First-principles data

r2SCAN+D3(BJ) gives AlB3N4 [#187] (under 4 GPa) a CBM effective mass of 0.57 m0.
As measured, unstrained Fe3C (cementite, Pnma) has a saturation moment per atom of 1.2 μB (291 K, average per Fe atom at 18 C). RPBE predicts that cementite (Fe3C) [#62] (uniaxially strained by +2% along [001]) has a net spin moment of 1.46 μB/atom.
r2SCAN predicts that InGa3Al2Sb6 [#156] has a formation energy from the elements of -0.22 eV/atom.
PBE0 gives Sc2YAlO6 [R3] (on the lattice of Sc2InAlO6) a calculated min. direct gap of 7.105 eV.
As measured, Ga0.5Al1.5O3 (alloy, R-3c) has a band gap of 7.88 eV (film, XPS energy-loss onset). PW91 gives ordered Ga0.5Al1.5O3 [#146] a calculated min. direct gap of 4.979 eV.
PET-OMAD-S (machine-learned potential) gives RbCuTiN2 [P-4m2] a C11 of 182.0 GPa, a C12 of 88.30 GPa, a C13 of 26.39 GPa, a C33 of 123.1 GPa and a C44 of -12.39 GPa.
SevenNet-l3i5 (machine-learned potential) predicts that AlV3O6 [#6] (remark: doubtful: it relaxed to a cell whose proportions differ from the given one's by over 8%; without LO-TO splitting) has an ω_max(Γ) of 659 cm-1.
Experiment gives ZnO (P63mc) a band gap of 3.4 eV (298 K). PBEsol predicts that wurtzite ZnO has a calculated min. direct gap of 0.694 eV.
PBE+D4 gives LiPF6 [#148] (+3% isotropic strain within the (0001) plane) a calculated band gap Eg of 7.60 eV.
optB88-vdW gives TaVMo [#156] (remark: without LO-TO splitting) an ω_max(Γ) of 220 cm-1.
PBEsol predicts that delafossite CuYO2 [R-3m] (+6.75% shear strain between [0001] and [1-100]) (remark: doubtful) has a hole effective mass (harmonic mean over directions) of 1.623 m0.
When unstrained SrZrO3 (Pnma) is measured, the volume is 13.79 Å³/atom (diffraction). PBEsol gives SrZrO3 [Pnma] (-1.5% uniaxial strain along [010]) a cell volume per atom of 13.6 Å³/atom.
LDA gives HfGeO4 [#119] (remark: doubtful: it includes the strain energy of another functional's geometry) a formation energy from the elements of -2.81 eV/atom.
PBE+SOC predicts that HfNi2Si2 [#139] ((001) plane strained biaxially by +2.4%, remaining dimensions unchanged) has a density of states within about 0.2 eV of the Fermi energy of 0.527 states/eV per atom.
PBEsol predicts that YAl2GaN4 [#65] (+4.5% isotropic strain within the (010) plane) has a calculated min. direct gap of 1.482 eV.
WC gives Sr2TiNbO6 [#123] (+0.5% isotropic strain within the (001) plane) a density of states within about 0.2 eV of the Fermi energy of 0.190 states/eV per atom.
PBEsol predicts that NaZn2Ge2 [I4/mmm] (+2% uniaxial strain along [001], other dimensions held) has an average nearest-neighbour interatomic distance of 2.664 Å, a distance from sodium to the closest atom in its first coordination shell of 3.204 Å and a distance from sodium to the furthest atom in its first coordination sphere of 3.437 Å.
SevenNet-0+D3(BJ) (machine-learned potential) predicts that HfPtS2Se2 [Pm] (-3% uniaxial strain along [010]) (remark: without LO-TO splitting) has an ω_max(Γ) of 297 cm-1.
SevenNet-l3i5 (machine-learned potential) predicts that Na2MnN2 [#164] has a lowest optical phonon frequency at Γ (imaginary shown as negative) of 124.1 cm-1.
MACE-MPA-0 (machine-learned potential) predicts that Hf2ZrC3 [#10] has a cell volume per atom of 12.8 Å³/atom.
r2SCAN predicts that ZrO2 [C2/m] has a shortest Zr nearest-neighbor distance of 1.928 Å.
PET-OMat-S (machine-learned potential) gives AuCuSn2 [#51] a bulk elastic modulus of 72 GPa.
r2SCAN gives CuCdInO3 [P3m1] (at 20 GPa) an a-axis lattice constant of 3.228 Å, a c-axis lattice parameter of 7.293 Å, a ρ_calc of 8.547 g/cm^3, an average nearest-neighbour interatomic distance of 2.149 Å, a distance from oxygen to the closest atom in its first coordination shell of 2.080 Å and a distance from oxygen to the furthest atom in its first coordination sphere of 2.395 Å.
HSE06 gives cubic perovskite NaGeI3 a calculated band gap Eg of 0.34 eV.
PET-OMAD-S (machine-learned potential) predicts that Hg3Zn2Se2Te3 [#160] (uniaxially strained by -2.4% along [11-20]) has a cell volume per atom of 29.3 Å³/atom.
SCAN predicts that Al2InGaO6 [R3] (+2% biaxial strain in the (0001) plane) has a calculated band gap Eg of 3.17 eV.
PBE+U predicts that an atomically thin sheet of VO2 has a density of states within about 0.2 eV of the Fermi energy of 0.098 states/eV per atom, a spin polarization P close to the Fermi level of 100 % and a largest local spin magnetic moment μ_spin of 1.093 Bohr magnetons.
r2SCAN gives Cd4ZnHgTe6 [#6] a distance from tellurium to the closest atom in its first coordination shell of 2.658 Å and a distance from tellurium to the furthest atom in its first coordination sphere of 2.868 Å.
LDA gives ZnAl2Se4 [I-4] (-2% uniaxial strain along [001]) a hole effective mass (harmonic mean over directions) of 0.398 m0.
HSE06 predicts that ordered Cs0.5Rb0.5Br4 [#7] (in the unit cell of CsRbI8) has a calculated min. direct gap of 3.225 eV.
PET-OMat-S (machine-learned potential) predicts that TiMn5Sn2 [#38] (remark: without LO-TO splitting) has an ω_max(Γ) of 283 cm-1.
PET-OMat-S (machine-learned potential) predicts that tetragonal double perovskite Sr2IrCoO6 (remark: without LO-TO splitting) has an ω_max(Γ) of 683 cm-1.